First-principles data

Task: estimate the r2SCAN0 result for Sr8Ca7AgO16 in C2/m.
Answer: atomic volume 15.4 Å³ per atom

Task: estimate the r2SCAN+U result for PdNi16Mg15O32 in I4/mmm, no. 139.
Answer: atomic volume 9.3 Å³ per atom

Q: What does DFT (r2SCAN) give for Ru4SrCsAs4 in Cmmm, no. 65?
A: The atomic volume is 21.9 Å³ per atom.

Task: estimate the r2SCAN+rVV10 result for In3TlAuCs in Cmcm, no. 63.
Answer: atomic volume 29.0 Å³ per atom

Q: What does DFT (r2SCAN) give for CuOs11Re4 in Amm2, no. 38 (no spin)?
A: The atomic volume is 14.1 Å³ per atom.

Q: What does r2SCAN+rVV10 give for InCd3AgTeSe4 in Cm, no. 8?
A: The atomic volume is 29.3 Å³ per atom.

When MgTe (P63mc) is measured, the volume is 33.00 Å³/atom (diffraction).
Task: estimate the r2SCAN+rVV10 result for rock-salt MgTe.
Answer: atomic volume 26.0 Å³ per atom

Task: estimate the DFT (r2SCAN) result for InK3O3 in C2/m, no. 12.
Answer: atomic volume 19.8 Å³ per atom

Task: estimate the DFT (r2SCAN) result for MgCa3Te2Se2 in Pmm2, no. 25.
Answer: atomic volume 27.7 Å³ per atom

Task: estimate the DFT (r2SCAN) result for Au3Mg4Na3Sb2O12 in C2/m, no. 12.
Answer: atomic volume 12.0 Å³ per atom

Q: What does DFT (r2SCAN) give for Th5N4H8 in C2/c, no. 15?
A: The atomic volume is 13.4 Å³ per atom.

Q: What does DFT (r2SCAN) give for MgCa2Li2SiN4 in C2/m, no. 12?
A: The atomic volume is 11.5 Å³ per atom.

Task: estimate the r2SCAN+rVV10 result for HfBaRb2O4 in P2/c, no. 13.
Answer: atomic volume 18.0 Å³ per atom

Q: What does r2SCAN+rVV10 give for NiAs-type TiAs?
A: The atomic volume is 17.5 Å³ per atom.

When Sn4Pd (Aea2) is measured, the volume is 23.55 Å³/atom (diffraction).
Task: estimate the DFT (r2SCAN) result for Sn4Pd in P3121, no. 152.
Answer: atomic volume 24.4 Å³ per atom

When Nb2Cd2O7 (Fd-3m) is measured, the volume is 12.67 Å³/atom (diffraction).
Q: What does DFT (r2SCAN) give for Nb2Cd2O7 in Ima2, no. 46?
A: The atomic volume is 12.8 Å³ per atom.

Q: What does r2SCAN+rVV10 give for In2TeS4 in I4/m?
A: The atomic volume is 25.6 Å³ per atom.

Q: What does DFT (r2SCAN) give for TaPd24Cu2Zn10Al11 in P-3m1?
A: The atomic volume is 14.1 Å³ per atom.

Task: estimate the HSEsol result for In23NbSb8S48 in Pm.
Answer: atomic volume 22.9 Å³ per atom

Q: What does DFT (r2SCAN) give for Ta2CS in P63/mmc, no. 194?
A: The atomic volume is 13.7 Å³ per atom.

Q: What does HSE06+D3 give for Be2Cs3AsS2 in C2/m, no. 12?
A: The atomic volume is 26.6 Å³ per atom.

Q: What does DFT (r2SCAN) give for Sc5Ta2C6Br in R-3m?
A: The atomic volume is 13.2 Å³ per atom.

Task: estimate the DFT (r2SCAN) result for AuPt4Fe5 in P4/mmm, no. 123.
Answer: atomic volume 14.1 Å³ per atom

In experiments on LaSb (Fm-3m), the volume is 34.17 Å³/atom (diffraction).
Task: estimate the r2SCAN+D4 result for rock-salt LaSb in Fm-3m.
Answer: atomic volume 35.0 Å³ per atom